crystal & space group & case & theory & remark & result & experiment \\
\hline
SnGe$_{3}$C$_{2}$ & P3m1, trigonal & external pressure of 5 GPa & DFT-LDA & without LO-TO splitting & highest zone-center phonon frequency 679 cm⁻¹ & - \\
BaSbO$_{3}$ & R$\bar{3}$, rhombohedral & ε$_{biax}$ = -2.25% in the (11$\bar{2}$0) plane & GW (G0W0@r²SCAN) & - & theoretical band gap 1.7 eV & unstrained BaSbO3 (breathing-distorted cubic perovskite, Fm-3m): smallest direct gap = 2.54 eV (powder, 300 K, diffuse reflectance spectroscopy) \\
PdAuIn$_{2}$ & P4/mmm, tetragonal & external pressure of 15 GPa & vdW-DF3-opt2 & - & volume 17 Å³ per atom & - \\
ZnBi$_{2}$SnO$_{6}$ & R3, rhombohedral & - & LDA+U & - & hole mass (harmonic mean over directions) 1.946 m_e & - \\
Mg$_{2}$AgZn$_{2}$Hg & C2/m, monoclinic & - & HSEsol & - & density of states within about 0.4 eV of the Fermi level 0.219 states/eV per atom; highest zone-centre vibration of the computed cell 256.1 cm⁻¹ & - \\
WRu$_{3}$ & P6$_{3}$/mmc, hexagonal & - & WC & - & density of states within about 0.2 eV of the Fermi level 1.049 states/eV per atom & - \\
cubic lead fluoride & - & - & r2SCAN meta-GGA & - & lattice constant a 5.919 Å; density 7.853 g/cm³; mean distance to the nearest neighbour 2.563 Å; mean distance from Pb to its 8 nearest neighbours 2.563 Å & a = 5.931 Å (diffraction), density = 7.79 g/cm³ (fluorite, 300 K, X-ray density) \\
Nb$_{5}$VSn$_{2}$ & P$\bar{4}$m2, tetragonal & - & PET-OMAD-S (machine-learned potential) & - & formation energy -0.2 eV per atom & - \\
Y$_{3}$ScC$_{2}$S$_{2}$ & P3m1, trigonal & - & rMS-RPBEl & doubtful: it includes the strain energy of another functional's geometry & formation energy -1.3 eV per atom & - \\
Sn$_{2}$GeSi$_{5}$ & Cmm2, orthorhombic & - & DFT-LDA & - & volume 23 Å³ per atom & - \\
AlTe (aluminum monotelluride) & Fm$\bar{3}$m, cubic & +1.5% strain along [001], no Poisson relaxation & HSE06 hybrid DFT & without LO-TO splitting & highest zone-center phonon frequency 139 cm⁻¹ & - \\
wolframite-type MgWO4 & P2/c & -2% biaxial strain in the (001) plane & PET-OMAD-S (machine-learned potential) & - & volume 11 Å³ per atom & unstrained MgWO4 (P2/c): volume = 11.00 Å³/atom (diffraction) \\
CsRbBr$_{2}$F$_{2}$ & I4mm, tetragonal & external pressure of 3 GPa & DFT (PBEsol) & - & theoretical band gap 2.4 eV & - \\
CaNi$_{4}$S$_{8}$ & R$\bar{3}$m, rhombohedral & - & DFT-LDA & doubtful: it includes the strain energy of another functional's geometry & formation energy -0.6 eV per atom & - \\
CdZn$_{7}$S$_{7}$Se & P3m1, trigonal & - & DFT-LDA & - & hole mass (harmonic mean over directions) 0.405 m_e & - \\
PtCoZnGa & F$\bar{4}$3m, cubic & - & MS-PBEl & not the ground state & density of states within about 0.2 eV of the Fermi level 0.400 states/eV per atom; mean Fermi velocity 7.133 10⁵ m/s; spin polarisation near the Fermi level -16.82 %; largest spin moment on one atom 1.455 μB & - \\